Task: estimate the r2SCAN meta-GGA result for the (11-20) surface of SnGe3 (space group R3m) (4.2 Å film, hydrogen-capped).
Answer: electron affinity (EA) 3.29 eV

Q: What does DFT-LDA give for the neutral niobium vacancy in ordered LiTa0.5Nb0.5O3 (space group R3, rhombohedral) (40-atom host supercell)?
A: The average outward displacement of the defect's nearest neighbors is 0.259 Å and the displacement d_max of the most displaced host atom is 0.603 Å.

Q: What does DFT (PBE) give for ordered Zn0.5Cd0.5SnO3 (space group Cm, monoclinic)?
A: The average volume per atom is 13.7 Å3/atom.

Q: What does HSE06 hybrid DFT give for a nanosheet of ordered GeS0.5Se0.5 (space group Pmc21, orthorhombic) (layer number N = 1)?
A: The calculated E_g^dir is 2.050 eV.
When bulk GeS0.5Se0.5 (alloy, Pnma) is measured, the smallest direct gap is 1.38 eV (polarised absorption and photoreflectance).

Task: estimate the DFT (PBE) result for a (001)-oriented bcc Fe surface (5.7-Å-thick slab).
Answer: ⟨d_NN⟩ 2.439 Å, separation of the film's two opposite outermost atomic planes 4.289 Å and smallest interatomic separation 2.439 Å

Q: What does DFT (PBE) give for a (111) slab of ordered Mg0.25Cd0.75 (approximately 10 Å thick)?
A: The DOS near E_F (about ±0.2 eV) is 0.447 states/eV per atom.

Task: estimate the DFT (PBEsol) result for a (010)-oriented Ti2TaMo3 surface (space group Cmmm, orthorhombic) (9.2-Å-thick slab).
Answer: DOS near E_F (about ±0.2 eV) 1.057 states/eV per atom

Q: What does DFT (PBE) give for a selenium-on-iodine substitution in a sheet of In2SbI (11.1% Se-doped) (remark: doubtful)?
A: The electron work function is 4.80 eV.

Q: What does r2SCAN meta-GGA give for a (110)-oriented TiAu4 surface (space group I4/m, tetragonal) (13.7-Å-thick slab)?
A: The surface energy γ is 1.27 J/m2.

Task: estimate the DFT (PBE) result for Co2PtPdSi2 (space group P-4m2, tetragonal).
Answer: unit-cell parameter a 3.904 Å and c-axis length 5.460 Å

Task: estimate the DFT (PBE) result for a neutral V-on-Mg antisite in MgVPBr (space group P4/mmm) (32-atom cell).
Answer: total magnetization of the cell 1.7 Bohr magnetons and maximum local spin moment 2.602 Bohr magnetons

Q: What does DFT-LDA give for a sheet of PbSnO2 (space group P4mm) (2 layers)?
A: The energy of cleavage is 0.60 J/m2.

Task: estimate the DFT (PBEsol) result for a (11-20)-oriented Ge5Si2C surface (space group P3m1, trigonal) (9.4-Å-thick slab).
Answer: electron affinity (EA) 4.50 eV

Q: What does PBEsol+U give for a (0001)-oriented ilmenite-type NiTiO3 surface (4.6-Å-thick slab)?
A: The ionization potential (IP) is 2.67 eV.

Q: What does PW91 give for Pt3Au (space group Pm-3m)?
A: The formation enthalpy is 0.07 eV per atom.

Q: What does DFT (PBE) give for a carbon-on-nitrogen substitution (next to 1 In and 5 Sc) in Sc2InN3 (space group C2/m, monoclinic) (8.33% C-doped)?
A: The calculated largest gap near E_F is 0.885 eV and the calculated occupied-unoccupied gap is 0.000 eV.